First-principles data

PET-OMat-S (machine-learned potential) gives wurtzite CdSe (space group P63mc) an average volume per atom of 29.9 A^3/atom. As measured, CdSe (P63mc) has a volume of 28.05 Å³/atom (diffraction).

PBE predicts that HfZrO4 (space group Pmmn) (-0.8% uniaxial strain along [001]) has a lattice parameter along the a axis of 3.608 Å, a cell length b of 3.608 Å, a c of 10.43 Å, a mass density of 8.165 g/cc, a mean distance to the closest neighbouring atom of 2.075 Å and a shortest Zr nearest-neighbour distance of 2.079 Å.